DFT results

VOBr in P4/mmm, #123
functional: r2SCAN+rVV10
volume: 17.4 Å³ per atom
experiment: VOBr (Pmmn): volume 17.92 Å³/atom (diffraction)

Ca2LuBiO6 in R-3, #148
functional: r2SCAN+rVV10
volume: 13.8 Å³ per atom

BaCd3O4 in I-42m, #121
functional: r2SCAN+rVV10
volume: 16.1 Å³ per atom

ordered W0.5Mo0.5O3 in Pc, #7
functional: r2SCAN+rVV10
volume: 12.9 Å³ per atom

ordered PtGe0.5Si0.5Se in R3, #146
functional: r2SCAN+rVV10
volume: 18.0 Å³ per atom

BaTaO3 in Pm-3m, #221
functional: r2SCAN+rVV10
volume: 13.6 Å³ per atom

GeAs2Te4 in R-3m, #166
functional: r2SCAN+D4
volume: 27.6 Å³ per atom

Yb2InSn2 in Cmmm, #65
functional: DFT (r2SCAN)
volume: 25.8 Å³ per atom

ordered LiMg0.5Zn0.5Sb in Pmc21, #26
functional: hybrid DFT (HSE06)
volume: 22.1 Å³ per atom

CaY2Zn4Ge2 in P-3m1, #164
functional: DFT (r2SCAN)
volume: 20.7 Å³ per atom

Mg3BeAl3Si2 in P-62m, #189
functional: DFT (r2SCAN)
volume: 16.7 Å³ per atom

SrCaAg2I6 in R-3
functional: r2SCAN+rVV10
volume: 39.6 Å³ per atom

K3Pd4Ag11 in P6/mmm, #191
functional: DFT (r2SCAN)
volume: 20.9 Å³ per atom

Zr4P4S in I4/m
functional: DFT (r2SCAN)
volume: 20.0 Å³ per atom

Ga2GeO5 in C2/c, #15
functional: DFT (r2SCAN)
volume: 9.7 Å³ per atom

CsNb2HO5 in Imm2, #44, no spin
functional: DFT (r2SCAN)
volume: 16.1 Å³ per atom